First-principles data

compound & space group & functional & magnetic moment per atom [Bohr magnetons per atom] & observed \\
\hline
tetragonal NiCo$_2$FeSe$_4$ & No. 82 & r2SCAN & 0.00 & - \\
monoclinic La$_8$P$_3$I$_9$ & No. 12 & r2SCAN+rVV10 & 0.00 & - \\
tetragonal Mn$_3$As$_2$ & No. 115 & r2SCAN & 0.00 & Mn3As2 (C2/m): net moment = 0.198 μB/atom (in a field of 10 kOe, at a low temperature, by magnetometry, on a powder) \\
tetragonal NbNi$_8$ & No. 139 & PBE & 0.14 & - \\
triclinic LiCu$_2$AuF$_8$ & No. 2 & r2SCAN & 0.00 & - \\
trigonal MnRe$_2$O$_8$ & No. 164 & r2SCAN & 0.00 & - \\
hexagonal YAlO$_3$ & - & PBE & 0.00 & - \\
YCuGeH & P-3m1 & r2SCAN & 0.00 & - \\
orthorhombic Mn$_4$O$_3$F$_2$ & No. 51 & r2SCAN+U & 0.00 & - \\
triclinic SbAs$_3$Se$_6$ & No. 1 & r2SCAN+rVV10 & 0.00 & - \\
SrHg2F6 & Immm & r2SCAN+rVV10 & 0.00 & - \\
trigonal Sc$_2$Zr$_3$Co$_{13}$ & No. 156 & r2SCAN & 0.89 & - \\
hexagonal YF$_3$ & No. 194 & optB86b-vdW & 0.00 & - \\
cubic OsBe$_3$ & No. 225 & r2SCAN & 0.00 & - \\
rhombohedral AcBC$_2$N$_2$ & No. 166 & r2SCAN & 0.00 & - \\
tetragonal Ti$_2$NiSi$_2$ & No. 127 & r2SCAN & 0.00 & - \\